First-principles data

## PbSnSe<sub>2</sub> (P4/mmm, tetragonal)
PBE results
lattice constant a: 4.339 Å
lattice constant c: 6.130 Å
density: 6.962 g/cm³
mean distance to the nearest neighbour: 3.065 Å

## alpha-PbO2-type GeO<sub>2</sub>
GW (G0W0 from PBE) results
computed smallest direct gap: 3.196 eV
measured: GeO2 (rutile, P42/mnm): band gap = 4.68 eV (10 K, optical absorption)